{"compound": "orthorhombic Si2GeO6", "space_group": "C222", "method": "DFT (r2SCAN)", "volume per atom [Å³ per atom]": 15}
{"compound": "chalcopyrite CuInS2", "space_group": "I-42d", "method": "DFT (r2SCAN)", "volume per atom [Å³ per atom]": 21, "measured": "volume = 21.20 Å³/atom (diffraction)"}
{"compound": "trigonal ordered Ta0.25Nb0.75Cr2", "space_group": "P3m1", "method": "DFT (r2SCAN)", "volume per atom [Å³ per atom]": 14}
{"compound": "1T-SnSe2", "space_group": "P-3m1", "method": "PBE+D3(BJ)", "volume per atom [Å³ per atom]": 26, "measured": "volume = 25.73 Å³/atom (diffraction)"}